First-principles data

compound	symmetry	lab value	functional	atomic volume [Å^3/atom]
AgAl	Fd3̄m, #227	AgAl (R-3m): volume 17.18 Å³/atom (diffraction)	GGA-PBEsol	16.2